[PBE0@PBE] GePN3 (Amm2): calculated energy gap = 2.72 eV
[DFT (PBEsol)] orthorhombic HfVSiGe (Pmm2), at 10 GPa (remark: doubtful): lattice parameter b = 7.227 Å
[MACE-MPA-0 (machine-learned potential)] monoclinic HfZrNb2O8 (Pm): GH = 70.49 GPa, aggregate Young's modulus Y (VRH) = 189.7 GPa
[GFN1-xTB (tight binding)] orthorhombic W3MoSe8 (Pmm2), -0.75% (010) biaxial strain: mh* (harmonic average over directions) = 0.824 m₀, E_strain = 1.225 meV/atom, mean in-plane stress σ∥ (positive = tensile) = -1.426 GPa
[EAM (force field)] beta-nickel monoaluminide, -1% axial strain in the [111] direction: volume per atom = 11.3 Å3/atom; vs lab value: unstrained NiAl (Pm-3m): volume 11.96 Å³/atom (diffraction)
[DFT (PBE)] B1 scandium nitride: density of electronic states g(E) within roughly 0.2 eV on either side of the Fermi level = 0.021 states/eV per atom, GH = 152.6 GPa, aggregate Young's modulus Y (VRH) = 363.1 GPa, elastic modulus C11 = 373.2 GPa, elastic modulus C12 = 105.8 GPa, elastic modulus C44 = 166.7 GPa
[rSCAN] hexagonal Tl3ClBr2 (P-6m2), -2.4% (0001) biaxial strain: mh* (harmonic average over directions) = 0.428 m₀
[MACE-MPA-0+D3(BJ) (machine-learned potential)] rhombohedral BaAl2ZrO6 (R32) (remark: without LO-TO splitting): highest optical phonon frequency at Γ = 749 1/cm
[DFT (r2SCAN)] B2 CoFe (Pm-3m): total magnetic moment per atom = 2.41 Bohr magnetons per atom; vs lab value: saturation moment per atom 2.4 μB (nearly complete atomic order)
[DFT (r2SCAN)] orthorhombic Na2ZnVF7 (Imma): total magnetic moment per atom = 0.18 Bohr magnetons per atom
[DFT (PBE)] trigonal SnZnSeTe (P3m1): calculated lowest direct band-gap energy E_dir = 1.108 eV
[DFT (LDA)] zincblende beryllium selenide (F-43m): GH = 56.52 GPa, aggregate Young's modulus Y (VRH) = 138.5 GPa, elastic modulus C11 = 138.2 GPa, elastic modulus C12 = 57.00 GPa, elastic modulus C44 = 70.54 GPa